{"compound": "ordered Ga₂Ge₀.₅Si₁.₅O₇", "space_group": "P1, no. 1", "system": "treated as non-magnetic", "method": "DFT-r2SCAN", "mean atomic volume [Å^3/atom]": 11}
{"compound": "Hf₂NiSb₅Zr₈", "space_group": "I422, no. 97", "method": "DFT-r2SCAN", "mean atomic volume [Å^3/atom]": 21}
{"compound": "Rh₄Sb₃Sn", "space_group": "Pm, no. 6", "method": "r²SCAN+rVV10", "mean atomic volume [Å^3/atom]": 18}
{"compound": "N₂OTiZn₂", "space_group": "P6₃mc, no. 186", "method": "DFT-r2SCAN", "mean atomic volume [Å^3/atom]": 12}
{"compound": "orthorhombic perovskite potassium niobium oxide", "method": "DFT-r2SCAN", "mean atomic volume [Å^3/atom]": 13, "experiment": "volume 12.94 Å³/atom (diffraction)"}
{"compound": "In₄LiPd", "space_group": "I4/mcm, no. 140", "method": "r²SCAN+rVV10", "mean atomic volume [Å^3/atom]": 21}
{"compound": "Ga₄GeSb₂Se", "space_group": "I-4, no. 82", "method": "r²SCAN+rVV10", "mean atomic volume [Å^3/atom]": 26}
{"compound": "PdTi2O6", "space_group": "P42/mnm", "method": "r²SCAN+U", "mean atomic volume [Å^3/atom]": 11}
{"compound": "SiSeS", "space_group": "P21/c", "method": "r²SCAN+D4", "mean atomic volume [Å^3/atom]": 25}
{"compound": "Rh₂Sn", "space_group": "Pnma, no. 62", "method": "DFT-r2SCAN", "mean atomic volume [Å^3/atom]": 16, "experiment": "volume 15.94 Å³/atom (diffraction)"}
{"compound": "Cr5Se8", "space_group": "C2/m", "method": "optB88-vdW", "mean atomic volume [Å^3/atom]": 20}
{"compound": "S₄Se₄V₅", "space_group": "C2/m, no. 12", "method": "r²SCAN+rVV10", "mean atomic volume [Å^3/atom]": 18}
{"compound": "Al₂₇As₁₈Cu₈Se₁₈Tl", "space_group": "P-4m2, no. 115", "method": "r²SCANh", "mean atomic volume [Å^3/atom]": 23}
{"compound": "RuScSn", "space_group": "I4/mmm, no. 139", "method": "DFT-r2SCAN", "mean atomic volume [Å^3/atom]": 20}
{"compound": "C₃Zr₄", "space_group": "C2/m, no. 12", "method": "DFT-r2SCAN", "mean atomic volume [Å^3/atom]": 15}
{"compound": "P₂Pt₅", "space_group": "C2/c, no. 15", "method": "DFT-r2SCAN", "mean atomic volume [Å^3/atom]": 15}